Calculated properties

| Formula | Symmetry | System | Method | Remark | Result | expt. |
|---|---|---|---|---|---|---|
| hexagonal LiO | - | -1.5% uniaxial strain along [11-20] | DFT-r2SCAN | - | κ_ph(300 K) perpendicular to the c axis 8.667 W/(m·K) | - |
| trigonal Cd5HgSe6 | P31m, no. 157 | - | DFT-PBEsol | doubtful | κ_ph(300 K) perpendicular to the c axis 2.324 W/(m·K); average lattice thermal conductivity of the isotopically pure crystal at 300 K 2.470 W/(m·K) | - |
| Cu2InGaTe4 | I-42m | - | DFT-PBEsol | doubtful | κ_ph(300 K) perpendicular to the c axis 9.691 W/(m·K) | - |
| tetragonal AgBGeO4 | I-4, no. 82 | - | DFT-PBEsol | doubtful: two programs disagree under PBEsol | κ_ph(300 K) perpendicular to the c axis 4.261 W/(m·K) | - |
| tetragonal SSeZn2 | P-4m2, no. 115 | 2 + 2 superlattice | DFT-r2SCAN | - | κ_ph(300 K) perpendicular to the c axis 17.21 W/(m·K); κ_L,c(300 K) 14.45 W/(m·K); average lattice thermal conductivity of the isotopically pure crystal at 300 K 17.06 W/(m·K) | - |
| rhombohedral LaAlO3 | R-3c | +1.6% biaxial strain in the (10-10) plane | DFT-r2SCAN | doubtful: a label or description may not fit the structure that was computed | κ_ph(300 K) perpendicular to the c axis 9.447 W/(m·K); κ_L,c(300 K) 9.351 W/(m·K) | unstrained LaAlO3 (R-3c): thermal conductivity 9 W/(m K) (295 K) |
| tetragonal Cd2SSe | P-4m2, no. 115 | 2 + 2 superlattice | DFT-PBEsol | - | κ_ph(300 K) perpendicular to the c axis 7.970 W/(m·K) | - |
| In2Al2PSb3 | P3m1 | - | DFT-r2SCAN | doubtful: two programs disagree under PBEsol | κ_ph(300 K) perpendicular to the c axis 9.096 W/(m·K); κ_L,c(300 K) 5.012 W/(m·K) | - |
| trigonal Cd3HgMg2S6 | P3m1, no. 156 | - | DFT-r2SCAN | doubtful | κ_ph(300 K) perpendicular to the c axis 5.451 W/(m·K) | - |
| Ba2SrB2O6 | R-3m | - | DFT-PBEsol | doubtful | κ_ph(300 K) perpendicular to the c axis 1.581 W/(m·K) | - |
| Al2SbAs | P-4m2 | 1 + 1 superlattice | DFT-r2SCAN | - | κ_ph(300 K) perpendicular to the c axis 58.03 W/(m·K); κ_L,c(300 K) 49.09 W/(m·K) | - |
| tetragonal AgCuHgSe4Si | I-4, no. 82 | - | DFT-PBEsol | doubtful | κ_ph(300 K) perpendicular to the c axis 0.942 W/(m·K) | - |